Computed values

When spinel Ge2N4Si is calculated with HSE06@PBE, the theoretical smallest direct gap is 2.918 eV.
When cubic CCo3Sc (space group #221) is calculated with DFT-PBE (remark: doubtful), the density of states within about 0.2 eV of the Fermi level is 0.369 states/eV per atom.
When tetragonal Ge2Pt2Th (space group #129) (-1% biaxial strain in the (001) plane) is calculated with PET-OMat-S (machine-learned potential), the volume is 19.3 Å³/atom.
We ran r2SCAN+rVV10 on LiGaSSe (space group P3m1) (+2% biaxial strain in the (0001) plane, other dimensions held) and found that its density of states within about 0.2 eV of the Fermi level is 0.157 states/eV per atom.
When unstrained SnS2 (CdI2 type, P-3m1) is measured, a = 3.649, c = 5.902 Å (single crystal, X-ray diffraction). When unstrained SnS2 (berndtite, P-3m1) is measured, the density is 4.5 g/cm³ (synthetic). We ran PBE+D3(BJ) on 2H-SnS2 (space group P-3m1) (+1% uniaxial strain along [1-100]) and found that its lattice constant a is 3.693 Å, its lattice constant c is 5.779 Å, its density is 4.475 g/cm³, its mean distance to the nearest neighbour is 2.582 Å, its shortest distance from Sn to its first shell of neighbours is 2.582 Å and its longest distance from Sn to its first shell of neighbours is 2.596 Å.
Experiment gives SiC (4H, P63mc) a hole mass of 1 m_e (density-of-states). When 8H-silicon carbide is calculated with optB88-vdW, the hole mass (harmonic mean over directions) is 0.642 m_e.
We ran revPBE on magnesium metagermanate ilmenite (remark: doubtful) and found that its hole mass (harmonic mean over directions) is 2.190 m_e.
We ran DFT-PBE on cubic GaLi2Pd (space group #216) and found that its density of states within about 0.2 eV of the Fermi level is 0.360 states/eV per atom and its mean Fermi velocity is 8.636 10⁵ m/s.
When CrSi2 (hexagonal, P6222) is measured, the formation enthalpy is -100.5 kJ/mol (298 K). When cubic chromium disilicide (CrSi2) (space group #225) is calculated with DFT-PBE, the energy of formation is 0.18 eV/atom.
In the lab, AuIn (phase not stated) shows a formation enthalpy of -10.8 kcal/mol (298.15 K). When cubic AuIn (space group #221) is calculated with DFT-PBE, the energy of formation is -0.11 eV/atom.
We ran PET-OMat-S (machine-learned potential) on monoclinic HfNRu (space group #6) and found that its lowest optical phonon at the zone centre (negative if imaginary) is -49.27 cm⁻¹.
We ran r2SCAN+rVV10 on cubic La2Mn2O7 (space group #227) and found that its net moment is 0.55 μB/atom.
When double perovskite Ba2MoNiO6 (at 4 GPa) is calculated with LDA+U, the net moment is 0.20 μB/atom.
When orthorhombic lanthanum gallate (LaGaO3) (space group #74) (+1.5% uniaxial strain along [001]) is calculated with DFT-PBE, the energy relative to the unstrained cell is 1.955 meV/atom and the uniaxial stress, positive in tension is 3.590 GPa.
We ran r2SCAN+D3(BJ) on orthorhombic AlB7P8 (space group #25) and found that its energy of formation is 0.09 eV/atom.
When cubic B4NP3 (space group #215) is calculated with DFT (r2SCAN), the mean electron mass is 0.44 m_e.
When rhombohedral Li4NiO8Ru3 (space group #166) is calculated with DFT (r2SCAN), the volume is 9.2 Å³/atom.
When rhombohedral Hf2N5Ti2V (space group #166) is calculated with DFT-PBE, the lattice constant a is 3.083 Å, the lattice constant c is 37.47 Å, the density is 9.268 g/cm³, the mean distance to the nearest neighbour is 2.164 Å, the shortest distance from N to its first shell of neighbours is 2.120 Å and the longest distance from N to its first shell of neighbours is 2.236 Å.
When trigonal AsB2Sb (space group #156) (-2.4% biaxial strain in the (0001) plane, other dimensions held) is calculated with GW (G₀W₀@PBEsol), the theoretical band gap is 1.06 eV.
When monoclinic Hf3NiSi4 (space group #6) (on the lattice of Ti3NiSi4) is calculated with DFT-PBEsol, the mean distance to the nearest neighbour is 2.434 Å and the mean distance from the Hf site to its first shell of neighbours is 2.682 Å.
We ran DFT (LDA) on trigonal Al2GaN3 (space group #164) (+2.4% biaxial strain in the (10-10) plane) and found that its energy relative to the unstrained cell is 17.78 meV/atom and its mean in-plane stress, positive in tension is 13.33 GPa.
When ScFeO3 (space group R3c) is calculated with r2SCAN+rVV10, the net moment is 0.96 μB/atom.
When rhombohedral Cd2SeTe4Zn3 (space group #160) (at 2 GPa) is calculated with LDA+U, the theoretical smallest direct gap is 0.493 eV.
When Sr2TiVTe6 (space group P-3m1) is calculated with MACE-MPA-0 (machine-learned potential), the energy of formation is -0.86 eV/atom.
When trigonal HgS3Te3Zn5 (space group #156) is calculated with B3LYP, the theoretical smallest direct gap is 1.280 eV.
When unstrained Bi2Se3 (Pnma) is measured, the volume is 28.11 Å³/atom (diffraction). When orthorhombic bismuth(III) selenide (Bi2Se3) (space group #62) (-3% biaxial strain in the (010) plane) is calculated with DFT (LDA), the volume is 26.2 Å³/atom.
When monoclinic Ge2NbSi2Ti3 (space group #6) (+3% biaxial strain in the (001) plane) is calculated with DFT (LDA) (remark: doubtful: it includes the strain energy of another functional's geometry), the energy relative to the unstrained cell is 32.87 meV/atom.
When ScV2N2Br (space group P-6m2) (+4.5% uniaxial strain along [1-100]) is calculated with r2SCAN+rVV10, the theoretical band gap is 0.00 eV.
We ran DFT-PBEsol on orthorhombic Cd4Pt (space group #68) and found that its volume is 23.2 Å³/atom.
When orthorhombic CuO2Zn (space group #46) is calculated with SevenNet-0 (machine-learned potential), the volume is 12.1 Å³/atom.
We ran HSEsol on a sheet of CrTaSe4 (remark: doubtful: this k-mesh is coarse for a metal) and found that its work function is 5.58 eV.
When orthorhombic AuNi2Sn (space group #63) (+2.4% biaxial strain in the (001) plane, other dimensions held) is calculated with DFT-PBEsol, the density of states within about 0.2 eV of the Fermi level is 0.575 states/eV per atom and the mean in-plane stress, positive in tension is 7.498 GPa.